DFT-r2SCAN run on Ca3La3Sb4 (Pmc21, No. 26) (remark: the magnetic order is undecided) finished: magnetization M = 0.07 μ_B/atom
HSEsol run on Rb3LaI2Br4 (R-3m, No. 166) finished: calculated lowest direct bandgap = 4.27 eV, crystallographic density D_x = 3.87 g/cc
DFT-r2SCAN run on RbBaFe4P4 (Cmmm) finished: maximum local magnetic moment = 2.58 Bohr magnetons, saturation magnetisation μ_0M_s = 0.00 T, absolute spin polarisation at the Fermi level = 0.0 %, energy by which FM order is favored over the best competing order = -203 meV per magnetic atom
DFT-r2SCAN run on PbAl2S4 (I422) finished: ion-clamped dielectric constant (r²SCAN) = 6.28
DFT-r2SCAN run on Li9Mn4Ti3O16 (P1) (remark: the magnetic order is undecided) finished: maximum local magnetic moment = 3.72 Bohr magnetons, saturation magnetisation μ_0M_s = 0.68 T, absolute spin polarisation at the Fermi level = 59 %, energy by which FM order is favored over the best competing order = 1 meV per magnetic atom
DFT-HSE06 run on CsNbF6 (Fm-3m, No. 225) finished: cell volume per atom = 30.1 Å³ per atom; vs measured: CsNbF6 (R-3): volume = 18.22 Å³/atom (diffraction)
DFT-HSE06 run on Sr2LaTa3O11 (Immm) finished: cell volume per atom = 14.3 Å³ per atom; vs measured: volume = 13.71 Å³/atom (diffraction)
r²SCAN+rVV10 run on Al2TeSe2 (I41md) finished: magnetization M = 0.00 μ_B/atom